Calculated properties

[HSE06] GdTi0.125Sc0.875O3 [Pnma, orthorhombic], random alloy: calculated band gap = 2.64 eV
[r2SCAN] ordered Ge0.5Si0.5O2 [P3_121, trigonal]: calculated band gap = 5.27 eV
[HSE06] MgSi0.5Ge0.5P2 [I-42d, tetragonal], random alloy: calculated band gap = 2.04 eV
[HSE06] WS0.75Se1.25 [P63/mmc], random alloy: calculated band gap = 1.54 eV
[HSE06] FeGaO3 [R-3c], random alloy: calculated band gap = 3.56 eV [observed: undoped FeGaO3 (orthorhombic Pna21): band gap 2.2 eV (powder, 300 K, UV-vis diffuse reflectance)]
[HSE06] Cu3Sb0.125As0.875S4 [I-42m, tetragonal], random alloy: calculated band gap = 0.69 eV
[HSE06] Cu3AsS2Se2 [I-42m, tetragonal], random alloy: calculated band gap = 0.22 eV
[r2SCAN+rVV10] Sr2Co3 [P-3m1, trigonal]: calculated band gap = 0.00 eV
[HSE06] CdSe0.977O0.023 [P6_3mc, hexagonal], random alloy: calculated band gap = 1.49 eV
[HSE06] GdV0.875Ga0.125O3 [Pnma], random alloy: calculated band gap = 2.31 eV
[r2SCAN] TiNb3O6 [R-3, rhombohedral]: calculated band gap = 0.71 eV
[HSE06] Cu2ZnSn0.25Ge0.75S4 [Pmn2_1, orthorhombic], random alloy: calculated band gap = 1.61 eV